Simulation summary

crystal	symmetry	theory	remark	B0 [GPa]	measured
Sn4SiGe3O16	Pmm2	MACE-MPA-0+D3(BJ) (machine-learned potential)	-	199	-
Na3TlTe3	Pm-3m	PBEsol	-	26	-
MgZn4S3O2	Imm2	PBEsol	-	92	-
GaInSeTe	#156	PBE+D3(BJ)	-	28	-
Al2InN4Sc	#8	PET-OMat-S (machine-learned potential)	-	149	-
MnFePBr	Pmm2	rVV10	-	43	-
ordered Si0.75Ge0.25O2	#5	PBEsol	-	15	-
ordered Sn0.5Ge0.125Si0.375	#25	PBE	-	51	-
BaBiSr	#139	PET-MAD-S 1.6 (machine-learned potential)	-	24	-
MoSi6Ta2	#21	PBEsol	-	205	-
ordered In0.75Ga0.25Se	#6	MACE-MPA-0+D3(BJ) (machine-learned potential)	-	27	-
Mg2CdHg2S2Te3	Cm	SevenNet-0 (machine-learned potential)	-	38	-
HfZr3Pt4Ge4	P-43m	PBEsol	-	160	-
FeGeNi4O8	#216	PET-OMat-S (machine-learned potential)	not the ground state	166	-
BrCsIRb	#139	PBE+D4	-	14	-
GeN4Sn2	#122	SevenNet-l3i5 (machine-learned potential)	-	138	-
C3NbTa2	#164	SevenNet-0 (machine-learned potential)	-	305	-
Ge3S2SnTe2	#6	PBE	-	22	-
Bi3KS6Tl2	#12	MACE-MPA-0 (machine-learned potential)	-	39	-
Ti2CrN3	Immm	PBEsol	-	291	-
α-AlF3	-	PBE	-	37	bulk modulus 53.06 GPa (powder, 295 K, diamond-anvil X-ray diffraction)
IrPtSi2	#31	rev-vdW-DF2	-	204	-
Al5As5InP	#8	GFN1-xTB (tight binding)	-	66	-
FeCoPtPdNi8	Pm	PET-OMat-S (machine-learned potential)	-	183	-
GeH4Sn3V4	#187	MACE-MPA-0 (machine-learned potential)	doubtful: it relaxed to a cell whose proportions differ from the given one's by over 8%	110	-
AsAuCu2S2Se2	#35	PET-OMat-S (machine-learned potential)	-	62	-
ordered Sn0.875Ge0.125	#215	PBE	-	38	-
Cd5MgS3Te3	#6	MACE-MPA-0 (machine-learned potential)	-	41	-
BaCu2O6Sr3	#5	MACE-MPA-0 (machine-learned potential)	-	93	-
MgO6Sn2Zn	#146	rigid-ion Morse (force field)	-	149	-
CNTaW	#25	PET-OMAD-S (machine-learned potential)	-	343	-
Rh	#225	PBEsol+D3(BJ)-ATM	-	316	bulk modulus 280.1 GPa (fcc)